Simulation summary

When K5AlTe4 [Pmmn] is calculated with r2SCAN+rVV10, the volume is 44.1 Å³ per atom.
When Rb2CuCl4 [Cmce] is calculated with DFT (r2SCAN), the net magnetization is 0.14 μB/atom.
We ran hybrid DFT (HSE06) on CsAu₂As [R3̄m, rhombohedral] and found that its calculated band-gap energy is 2.07 eV.
When NaBaN [P6̄2m, hexagonal] is calculated with DFT (r2SCAN), the net magnetization is 0.00 μB/atom.
We ran DFT (r2SCAN) on Hf₃TaFe₈ [P3m1, trigonal] and found that its mass density is 11.27 g cm⁻³, its energy relative to competing phases is 16 meV/atom, its E_coh per atom is 5.56 eV per atom and its electronic DOS g(EF) is 0.57 per eV per atom.
When Cs₃NiO₂(O₂)₂ [P1̄, triclinic] is calculated with r2SCAN+U (remark: the magnetic order is undecided), the maximum local moment m_max is 0.82 μ_B, the saturation magnetisation μ_0M_s is 0.16 T and the energy of the lowest non-ferromagnetic order relative to the ferromagnetic state is 0.8 meV per magnetic atom.
When FeZnSb [F4̄3m, cubic] is calculated with DFT (r2SCAN), the net magnetization is 0.00 μB/atom.
When PbV₂O₅ [Pmmn, orthorhombic] is calculated with r2SCAN+rVV10, the net magnetization is 0.00 μB/atom.
We ran r2SCAN+rVV10 on Cs₃Sb [P6₃/m, hexagonal] and found that its net magnetization is 0.00 μB/atom.
We ran r2SCAN+rVV10 on Na₂HgO₂ [I4/mmm, tetragonal] and found that its volume is 14.9 Å³ per atom. Experimentally, it has a volume of 15.49 Å³/atom (diffraction).
When Ta₁₁W₃Pt₂Se₂ [P4mm, tetragonal] is calculated with r2SCAN+rVV10, the volume is 17.5 Å³ per atom.
We ran DFT (r2SCAN) on RhAsS [Pmn2₁, orthorhombic] and found that its mass density is 6.90 g cm⁻³, its energy relative to competing phases is 33 meV/atom and its E_coh per atom is 4.47 eV per atom. In experiments on RhAsS (pyrite-type derivative), the density is 7.22 g/cm³ (298 K, X-ray density).